First-principles data

At the r2SCAN meta-GGA level, the point defect V_O⁰ (next to 2 W) in IrWO5 [Amm2] (supercell of 28 atoms) shows a near-Fermi-level density of states (DOS, window half-width ≈ 0.4 eV) of 0.314 states/eV per atom. According to DFT-LDA, Ge2SbAuTe5 [P3m1] (remark: doubtful: it includes the strain energy of another functional's geometry) has a formation energy per atom of -0.02 eV per atom. According to DFT (PBE), a (100)-oriented TaNbCN surface [Imm2] (slab thickness = 7.5 Å) has an E_vac − E_F of 4.19 eV. At the DFT (PBEsol) level, a (11-20)-oriented CdMnSSe surface [R3m] (slab thickness = 5.7 Å) (remark: not the ground state) shows a near-Fermi-level density of states (DOS, window half-width ≈ 0.2 eV) of 0.378 states/eV per atom, a spin polarisation near the Fermi level of -10.07 % and a largest atomic spin magnetic moment of 4.030 Bohr magnetons. According to DFT (PBE), a (0001)-oriented YGa3 surface [P63/mmc] (slab thickness = 4.5 Å) has an E_vac − E_F of 3.66 eV. At the WC level, a neutral H interstitial in MgO [Fm-3m] (32-atom cell, Mg-rich) (remark: doubtful: it includes the strain energy of another functional's geometry) shows a formation energy E_f of 3.58 eV. According to PET-OMAD-S+D3(BJ) (machine-learned potential), the point defect Se_S⁰ in ordered InSe0.75S0.25 [P3m1] (32-atom supercell, elemental reference states) has a formation energy E_f of 0.29 eV. According to DFT (PBE), a free-standing 2D crystal of SnGe2S5Se (remark: doubtful) has an E_vac − E_CBM of 5.64 eV. At the DFT-LDA level, the (110) face of thortveitite (Sc2Si2O7) (slab thickness = 15.4 Å) shows an E_vac − E_CBM of 3.56 eV. At the DFT (PBE) level, a (11-20)-oriented ilmenite KSbO3 surface (slab thickness = 8.2 Å) shows an ionization energy of 6.21 eV. At the PBE0@PBE level, Ge substituting for B in calcite LuBO3 [R-3c] (1 in 6) shows a calculated HOMO-LUMO energy gap ΔE_HL of 2.376 eV, a total magnetic moment per cell of 1 Bohr magnetons and a largest atomic spin magnetic moment of 0.221 Bohr magnetons. According to MACE-MPA-0+D3(BJ) (machine-learned potential), a free-standing 2D crystal of LiO4I [I41/a] (5-layer stack) has an energy of cleavage of 0.21 J/m2. At the DFT-LDA level, PbZnSSe [P3m1] shows a calculated HOMO-LUMO energy gap ΔE_HL of 0.189 eV. At the HSE06@PBE level, a (001)-oriented SnS2 surface [Fd-3m] (slab thickness = 10.5 Å) shows a calculated band gap of 1.82 eV. In the lab, bulk SnS2 (2H polytype, hexagonal layered, P-3m1) shows a band gap of 2.25 eV (single crystal, 300 K, FTIR optical absorption). According to MACE-MPA-0+D3(BJ) (machine-learned potential), a free-standing 2D crystal of Hf2TiS6 [C2/m] (1-layer) has an energy of cleavage of 0.40 J/m2. According to WC, a free-standing 2D crystal of CdTeMoO6 [P-421m] (2-layer stack) has an ionization energy of 8.07 eV. According to HSE06 hybrid DFT, Ge4SnSiN8 [R3m] (remark: doubtful: it includes the strain energy of another functional's geometry) has an enthalpy of mixing ΔH_mix from the R3m end members Ge2SiN4 and Ge2SnN4 of 56.6 meV per atom. At the DFT (PBE) level, the point defect B_Si (next to 4 N) in Y2Si3N4O3 [P-421m] (1 out of 12) shows a lattice constant a of 7.585 angstrom, a lattice parameter c of 4.946 angstrom, an average distance from the dopant site to its 4 nearest neighbors of 1.579 angstrom and a change in cell volume per atom of -1.362 %. At the DFT-LDA level, a (001)-oriented MnP-type PdGe surface [Pnma] (slab thickness = 9.5 Å) (remark: doubtful: it includes the strain energy of another functional's geometry) shows a surface energy σ of 1.55 J/m2. At the r2SCAN meta-GGA level, a (11-20)-oriented ordered In0.2Ga0.4Al0.4Sb surface [R3m] (slab thickness = 8.9 Å) shows an E_vac − E_CBM of 3.94 eV. At the DFT (PBE) level, Co2NiSi6 [P-3m1] shows a formation energy per atom of -0.46 eV per atom. According to DFT (PBEsol), Li2CaSiO4 [I-42m] has an atomic volume of 10.2 Å³ per atom. Measurements on it find a volume of 10.33 Å³/atom (diffraction). At the DFT (PBE) level, Pd3Au [Fm-3m] shows an atomic volume of 16.0 Å³ per atom. At the PBE+rVV10L level, the point defect V_Te⁰ (next to 3 As) in Ge2As2Te5 [P-3m1] (supercell of 36 atoms) (remark: doubtful: the moment doesn't fit the electron count, so bands are partly filled on this k-mesh) shows a calculated HOMO-LUMO energy gap ΔE_HL of 0.000 eV.